Computed values

When GaZn₂LiS₄ [I4̄2m] is calculated with B3LYP, the calculated band gap E_g is 4.03 eV. We ran DFT (PBEsol) on Ta₂ScLuO₈ [C2] (lattice fixed to that of YLuTa₂O₈) and found that its calculated band gap E_g is 3.76 eV. When Al₃GaAs₃Sb [P3m1] ((0001) in-plane biaxial strain of -2.4%) is calculated with B1WC, the calculated band gap E_g is 1.06 eV. We ran r2SCAN meta-GGA on cadmium zirconate [Pnma] (lattice fixed to that of CaZrO₃) and found that its calculated band gap E_g is 3.05 eV. When TiScP₂ [P4/mmm] is calculated with HSE06 hybrid DFT, the calculated band gap E_g is 0.00 eV. When LuY₃Sb₂Te₂ [Cm] is calculated with HISS, the calculated band gap E_g is 0.00 eV. We ran r²SCAN+rVV10+SOC on IrTaTi₂ [P4₂/mmc] and found that its calculated band gap E_g is 0.00 eV. We ran WC on Mo₇Ti [P4/mmm] and found that its calculated band gap E_g is 0.00 eV. We ran HISS+SOC on Al₇As₄Sb₃ [R3m] and found that its calculated band gap E_g is 1.27 eV. As measured, Al7As4Sb3 (alloy, F-43m) has a band gap of 1.64 eV (film, photocurrent spectrum). When Lu2TaNbO8 [P2] is calculated with DD-RSH-CAM, the calculated band gap E_g is 6.41 eV. When AgMgCsS₂ [Cmme] ((010) in-plane biaxial strain of -1.5%) is calculated with HSE06 hybrid DFT, the calculated band gap E_g is 3.34 eV. When VNbTa₂N₄ [P4mm] is calculated with HSE06 hybrid DFT (remark: not the ground state; doubtful), the calculated band gap E_g is 0.00 eV.